Simulation summary

DFT (r2SCAN) run on YAgTeS (Cmm2, no. 35) finished: mean separation ⟨d⟩ between tellurium and its 5 closest neighbors = 2.981 Å
hybrid DFT (HSE06) run on CrAl5 (C2/c), Mo substituting for Cr, 1 in 6 finished: substitutional energy = -2.12 eV
BEEF-vdW run on MgHgZnTe3 (Cm, no. 8), (010) slab, 6.7 Å slab finished: computed minimum direct energy gap = 1.585 eV
DFT-PBEsol run on AuSnBi (R3) finished: formation enthalpy = -0.04 eV/atom
WC run on Ba2Mg2AlGa (Imma) (remark: doubtful: it includes the strain energy of another functional's geometry) finished: mixing enthalpy with respect to P4/nmm BaMgGa and P4/nmm BaMgAl = 1.756 meV per atom
PET-OMAD-S (machine-learned potential) run on CaPt2ZnSi (P4/nmm), neutral Zn vacancy, 30-atom cell, from the pure elements finished: E_f = 1.43 eV
DSH run on Cs2ThI2Br4 (I4/mmm, no. 139) finished: computed band-gap energy = 6.08 eV
PET-OMAD-S (machine-learned potential) run on Au4Al (Cmmm, no. 65), (010) slab, 4.9 Å slab finished: γ_surf = 0.97 J m-2
vdW-DF run on 9R metallic lithium, (0001) slab, 14.9 Å slab finished: computed band-gap energy = 0.00 eV; vs observed: bulk Li (R-3m): band gap 0 eV (a metal, no gap)
r2SCAN+D3(BJ) run on NbSeBr3 (P2/c, no. 13), neutral interstitial niobium, supercell of 40 atoms finished: total magnetic moment per cell = 1 μ_B, maximum atom-resolved spin moment = 0.967 μ_B
PET-MAD-S 1.6 (machine-learned potential) run on Au2Cu2Sn (I4mm), neutral Sn-on-Au antisite (10-fold site), 25-atom cell, from the pure elements finished: E_f = 0.54 eV
DFT (r2SCAN) run on Al7InP8 (P-3m1, no. 164) finished: formation enthalpy = -0.35 eV/atom